DFT results

| Compound | Symmetry | System | lab value | Method | Remark | Highest phonon wavenumber at q = 0 (without LO–TO splitting) [cm⁻¹] |
|---|---|---|---|---|---|---|
| SiGe | Cm | at 0.5 GPa | Si0.5Ge0.5 (diamond-type random alloy, Fd-3m): highest zone-centre phonon 490 cm⁻¹ (film, 300 K, Raman scattering) | DFT-PBEsol | without LO-TO splitting | 479 |
| CuAl | No. 221 | - | - | DFT-PBEsol | without LO-TO splitting | 254 |
| Bi2MnAlO6 | No. 87 | - | - | MACE-MPA-0 (machine-learned potential) | without LO-TO splitting | 648 |
| LiAgC12 | P6/mmm | - | - | DFT-PBE | without LO-TO splitting | 1441 |
| NbV4MoC6 | No. 187 | - | - | PET-OMat-S (machine-learned potential) | without LO-TO splitting | 722 |
| bismuth oxide bromide | No. 62 | +1.5% biaxial strain parallel to (001) | - | DFT-r2SCAN | without LO-TO splitting | 504 |
| Al2PAs | No. 156 | +1% [11-20] uniaxial strain | - | DFT-r2SCAN | without LO-TO splitting | 467 |
| Ga4P3As | P-4m2 | -2.4% biaxial strain in the (001) plane | - | SevenNet-l3i5 (machine-learned potential) | without LO-TO splitting | 338 |
| Ga5Al3N8 | No. 156 | - | - | DFT-PBE | without LO-TO splitting | 787 |
| AgRu3 | No. 221 | constrained to the Ru3Rh lattice | - | PBE+D3(BJ) | without LO-TO splitting | 256 |
| VMnNi6 | No. 25 | - | - | SevenNet-0 (machine-learned potential) | without LO-TO splitting | 292 |
| GaAlAs2 | No. 26 | - | - | DFT (LDA) | without LO-TO splitting | 367 |